Calculated properties

r2SCAN+U predicts that Ni2P2O7 in C2/m has a shear modulus of 69 GPa and a Young's modulus of 178 GPa. r2SCAN meta-GGA predicts that Y11VB18O3 in P3m1 has a density of 5.35 g/cm³, an energy above competing phases of 60 meV/atom, a cohesive energy of 6.22 eV/atom and a states at Fermi level of 0.30 per eV per atom. r2SCAN+rVV10 gives AlC in P3m1 a formation energy of -0.01 eV/atom. r2SCAN meta-GGA predicts that a monoclinic NbO4Ta(10-1) slab in P21, no. 4 (remark: may be polar) has a surface energy of 1.45 J/m2. r2SCAN+rVV10 predicts that hexagonal AsBaLi in P-6m2, no. 187 has a shear modulus of 26 GPa and a Young's modulus of 63 GPa. r2SCAN+U gives orthorhombic In3NiO6 in Ibca, no. 73 a density of 6.79 g/cm³ and an energy above competing phases of 78 meV/atom. r2SCAN meta-GGA predicts that a trigonal GaMnNi2Sc2(0001) slab in P-3m1, no. 164 has a surface energy of 1.67 J/m2. r2SCAN+rVV10 predicts that monoclinic CsInTe2 in C2/c, no. 15 has a shear modulus of 6 GPa and a Young's modulus of 16 GPa. r2SCAN+rVV10 predicts that cubic CsGe2Te3Tl in P213, no. 198 has a volume of 37.9 Å³/atom. r2SCAN meta-GGA predicts that orthorhombic Al2CoMn in Cmcm, no. 63 has a density of 5.29 g/cm³, an energy above competing phases of 129 meV/atom, a cohesive energy of 4.09 eV/atom and a states at Fermi level of 0.30 per eV per atom. r2SCAN meta-GGA gives Co2ZrSi in Fm-3m a bulk modulus of 193 GPa. HSE06 hybrid DFT gives tetragonal AgCaFS in P4/nmm, no. 129 a calculated least direct gap of 2.32 eV. r2SCAN+rVV10 gives monoclinic MgNb2RuSe6 in Pm, no. 6 a volume of 19.8 Å³/atom. r2SCAN+rVV10 predicts that tetragonal Bi2Hg3P4 in P4/mmm, no. 123 has a formation energy of 0.21 eV/atom. HSE06 hybrid DFT predicts that NaLiMgS2 in P3m1 has a calculated band gap of 3.98 eV. r2SCAN meta-GGA gives SrScO2 in P21/m a formation energy of -3.13 eV/atom. r2SCAN meta-GGA predicts that rhombohedral C5Ti3W4 in R-3m, no. 166 has a calculated band gap of 0.00 eV. r2SCAN+U gives hexagonal Cu3Ga2MnO9Rh2 in P-6m2, no. 187 a shear modulus of 48 GPa and a Young's modulus of 133 GPa. r2SCAN meta-GGA gives FeO in C2/m a volume of 9.6 Å³/atom. In experiments on FeO (R-3m), the volume is 10.04 Å³/atom (12 K, diffraction). r2SCAN+rVV10 gives hexagonal Hf2Mn3V in P63/mmc, no. 194 a density of 10.34 g/cm³, an energy above competing phases of 4 meV/atom, a cohesive energy of 4.99 eV/atom and a states at Fermi level of 0.61 per eV per atom. r2SCAN+U fit to orders, Monte Carlo predicts that SrLaFeMoO6 in P21/m (transition: Néel) has a Néel temperature by the fit to orders of 336 K. r2SCAN meta-GGA predicts that orthorhombic Ge2SnZr in Imma, no. 74 has a density of 7.05 g/cm³, an energy above competing phases of 71 meV/atom, a cohesive energy of 4.58 eV/atom and a states at Fermi level of 0.33 per eV per atom. r2SCAN+rVV10 gives Mn5As2Te2 in P-4m2 a formation energy of -0.46 eV/atom. PBEsol+DMFT at 600 K with a fixed double counting, paramagnetic predicts that L21 Fe2GaTi (double counting: fixed, bands: pbesol, kelvin: 600) has a paramagnet's gap by DMFT of 0.0 eV, a mass enhancement by DMFT of 1.70, an electronic heat capacity coefficient γ by DMFT, per formula unit of 22.8 mJ/(mol K²), a paramagnet's largest lasting local moment along one axis by DMFT of 0.59 μB and a largest instantaneous local moment along one axis by DMFT of 1.85 μB. r2SCAN meta-GGA gives NaPd2Al in P4/mmm a formation energy of -0.60 eV/atom. DFT (PBEsol) gives Zr2Mn3Si in P63/mmc a density of 7.45 g/cm³, an energy above competing phases of -14 meV/atom and a states at Fermi level of 1.00 per eV per atom. r2SCAN meta-GGA gives the (110) surface of LaTh3Co8 in P-4m2 a work function of 3.41 eV. r2SCAN0 gives tetragonal BeF2 in P42/mnm, no. 136 a formation energy of -3.59 eV/atom. As measured, BeF2 (P3121) has a formation enthalpy of -1027 kJ/mol, or -3.547 eV/atom (298 K, Kubaschewski thermochemical tables). r2SCAN meta-GGA gives SrMoC in P4/nmm a volume of 24.7 Å³/atom. r2SCAN meta-GGA gives orthorhombic AlNbTi4 in Cmmm, no. 65 a calculated band gap of 0.00 eV. r2SCAN+U gives orthorhombic CuGeO3 in Pnma, no. 62 a bulk modulus of 106 GPa. Measurements on CuGeO3 (Pmma) find a bulk modulus of 40 GPa. r2SCAN meta-GGA gives monoclinic CoN4Sc2V in P21/c, no. 14 a volume of 9.8 Å³/atom.